DFT results

With DFT (r2SCAN), we obtain for the (010) surface of HfNb8WC8H2 (Cm) a NH3 adsorption energy ΔE_ads in the molecular state from r2SCAN of -1.06 eV. With r²SCAN+rVV10, we obtain for Cu12Cd6Sn5MoTe17Se6Br (P1) (remark: the magnetic order is undecided) a net magnetization of 0.06 μ_B/atom. With r²SCAN+rVV10, we obtain for CuZn2AlTe4 (I-42m) a rigidity modulus of 26 GPa and a Young modulus of 68 GPa. With DFT (r2SCAN), we obtain for diyttrium trisulfate (Y2(SO4)3) (R-3c) a volume per atom of 17.1 Å^3/atom. As measured, Y2(SO4)3 (Pbcn) has a volume of 15.91 Å³/atom (diffraction). With r²SCAN+rVV10, we obtain for BaLa7As6TeS (Pmmm) a K_0 of 65 GPa. With DFT (r2SCAN), we obtain for Hf4Si3As5 (P-42m) a ρ_calc of 9.10 g/cm^3, an energy above the lowest-energy combination of other phases of 8 meV per atom, a cohesive energy of 5.26 eV/atom and a total density of states (TDOS) at E_F of 0.27 per eV per atom. With r²SCAN+rVV10, we obtain for MnIn22SiAs8Se24 (Cm) (remark: the magnetic order is undecided) a net magnetization of 0.09 μ_B/atom. Calculations on filled β-Mn-type Mo3Pt2N with DFT (r2SCAN) yield a ρ_calc of 14.29 g/cm^3, an energy above the lowest-energy combination of other phases of 3 meV per atom, a cohesive energy of 5.92 eV/atom and a total density of states (TDOS) at E_F of 0.22 per eV per atom. Calculations on N on O's site in Li2NdCuOSeS (Pmmn) with a hydrogen-like model (on r²SCAN+rVV10's band mass) (remark: a hydrogen-like estimate; 4f levels left out) yield an acceptor charge transition level (CTL) of the defect above E_V in DD-RSH-CAM of 0.05 eV and a deepest defect level from the nearest band edge (DD-RSH-CAM) of 0.05 eV. Calculations on cubic perovskite caesium cadmium fluoride (Pm-3m) with r²SCAN+rVV10 yield a rigidity modulus of 30 GPa and a Young modulus of 78 GPa. Experimentally, it has a shear modulus of 28.04 GPa (perovskite (cubic), 298 K, Hill average from single-crystal constants, ultrasonic pulse). Calculations on LiAlTe2 (Pna21) with r²SCAN+rVV10 yield a ρ_calc of 4.03 g/cm^3, an energy above the lowest-energy combination of other phases of -53 meV per atom and a cohesive energy of 3.42 eV/atom. With DFT (r2SCAN), we obtain for MgZr2N (P63/mmc) a net magnetization of 0.00 μ_B/atom.